## InAl4As3Sb2 (space group Imm2)
WC results
remark: doubtful: it includes the strain energy of another functional's geometry
ΔEf: -0.27 eV per atom

## marcasite-type ruthenium diantimonide (space group Pnnm)
PET-OMAD-S (machine-learned potential) results
ΔEf: -0.25 eV per atom
experiment: formation enthalpy = -50.4 kJ/mol (give or take 0.016, by direct synthesis calorimetry)

## TaCu3S3Se (space group R3m)
TASK results
electron band mass: 1.29 m_e

## GaB4P5 (space group R3m)
HISS results
remark: doubtful
computed smallest direct gap: 2.448 eV

## AlZnAsS (space group R3m)
LDA results
remark: doubtful: it includes the strain energy of another functional's geometry
ΔEf: -0.67 eV per atom

## AuTe2S (space group Cm)
r2SCAN results
remark: doubtful
λep: 0.682

## Si5Ge (space group P3m1)
PBEsol results
highest zone-center phonon frequency of the computed cell: 497.3 cm-1

## ordered Mg0.5Cd0.5B2 (space group Pmmm)
HSE06 results
computed energy band gap: 0.00 eV

## c-zirconium(IV) nitride
mBEEF results
volume: 11.1 Å3/atom
experiment: volume = 10.94 Å³/atom (diffraction)

## Cd2Zn4Te5Se (space group Cm)
r2SCAN results
ΔEf: -0.58 eV per atom

## ordered Cs0.5Rb0.5BrF (space group I4mm), 1 GPa
HSE06 results
computed smallest direct gap: 3.912 eV

## Li4Cs2Br3Cl3 (space group I222)
LDA results
electron band mass: 0.38 m_e